* Sr₂Cu₆P₅ (strontium copper phosphide) (I4/mmm): PBEsol magnetization M 0.00 μB per atom
* rhombohedral Al₄C₃: r2SCAN D_calc 2.98 g cm⁻³, cohesive energy (E_coh) 5.54 eV/atom [measured: density = 2.99 g/cm³ (hexagonal)]
* Ag1 Cu2 P1 Te4 (I4̄2m), (112) surface plane: r²SCAN+rVV10 surface energy per unit area 0.46 J/m2
* Hf₂GaN (hafnium gallium nitride) (P6₃/mmc): PBEsol magnetization M 0.00 μB per atom
* MgZr₂N₃ (magnesium zirconium nitride) (Pnma): r2SCAN (remark: 88% if the elements aren't told apart) Wulff area ratio A_{hkl}/A_total for the dominant form 54.2 %
* Mg₈Cd₂₃SnSe₃₂ (magnesium cadmium tin selenide) (P4̄2m): HSEsol calculated electronic band gap 0.93 eV
* YFeSi (yttrium iron silicide) (P4/nmm): vdW-DF-cx magnetization M 0.00 μB per atom
* Er2MgS4 (Fd-3m): r²SCAN+rVV10 (remark: 4f moments left out) magnetization M 0.00 μB per atom
* Sc₂Ir₅B₃ (scandium iridium boride) (P4/mbm), (110) surface plane: r2SCAN vacuum work function 4.37 eV
* CdInBr₃ (cadmium indium bromide) (Pnma), (010) surface plane, slab: large: the study of adsorption in HSE06 (starting from r²SCAN+rVV10's structures) energy of hydrogen adsorption with the Heyd–Scuseria–Ernzerhof (HSE06) functional 1.61 eV
* La₃Ge₅ (lanthanum germanide) (Fdd2), (011) surface plane: r2SCAN surface energy per unit area 0.79 J/m2
* Dy2AuBi4 (P-4m2): r²SCAN+rVV10 bulk modulus B_0 69 GPa
* NaBaAgH4 (P3m1), (11-20) surface: the study of adsorption in HSE06+D4 (starting from r²SCAN's structures) HSE06-D4 adsorption energy of CO -0.24 eV
* Ni₂PdTe₄ (nickel palladium telluride) (Fd3̄m): r2SCAN volume 23.0 Å³ per atom
* LiBaSb (lithium barium antimonide) (P6₃/mmc): r²SCAN+rVV10 volume 31.7 Å³ per atom [measured: volume = 31.22 Å³/atom (293 K, diffraction)]
* BaCaTi2O6 (Amm2), (010) surface: r2SCAN IP 6.21 eV
* Mg₄Al₃Ru(HPO₄)₄(PO₄)₄·8H₂O (P1): r2SCAN D_calc 2.65 g cm⁻³, energy relative to the most stable decomposition products 29 meV atom⁻¹, cohesive energy (E_coh) 4.80 eV/atom
* Sr₂Sc₂O₅ (strontium scandium oxide) (Pbam): r²SCAN, without spin-orbit coupling, over all directions average electron effective mass 0.98 m₀
* U-Cu-Al compound UCu₅Al₇ (Imm2): r2SCAN highest magnetic moment on any atom 2.43 Bohr magnetons, magnetic polarization J 0.00 T, magnitude of the spin polarisation of the Fermi-level density of states 0.00 %, energy of the lowest non-ferromagnetic order relative to the ferromagnetic state -16 meV per magnetic atom
* Ca-Ag-Ga compound Ca₂Ag₁₂Ga₅ (R3̄m), (101̄1) surface plane: r2SCAN surface energy per unit area 0.89 J/m2
* Ge2 Mn5 Si1 (Cmcm): r2SCAN bulk modulus B_0 123 GPa
* Zr₃Zn₃N (zirconium zinc nitride) (Fd3̄m), elements: metals: r2SCAN minimum anti-site pair energy 3.26 eV
* Hf1 Li2 O6 Te1 (R3): HSE06 formation energy per atom -2.19 eV/atom
* Ge1 O1 (P2₁2₁2₁), chlorine interstitial defect (Clᵢ): r²SCAN, against HSE06's band edges donor ionisation energy (E_C − E_D) 1.02 eV, acceptor transition level relative to the valence band maximum 0.72 eV, energy separation between the deepest defect level and the nearest band edge 0.72 eV